B3LYP run on monoclinic Pb₇Bi₄Se₁₃ (space group C2/m) (remark: it relaxed far from the starting structure) finished: cell parameter a = 14.617 angstrom, lattice parameter b = 4.337 angstrom, length of lattice vector c = 24.792 angstrom, lattice angle β = 97.08 degrees; vs observed: a = 13.991, b = 4.262, c = 23.432 Å (300 K, on the paper's own axes)
r2SCANh run on chalcostibite CuSbS2 (space group Pnma) finished: cell parameter a = 6.067 angstrom, lattice parameter b = 3.789 angstrom, length of lattice vector c = 14.606 angstrom; vs observed: a = 6.016, b = 3.797, c = 14.499 Å (powder XRD, on the paper's own axes)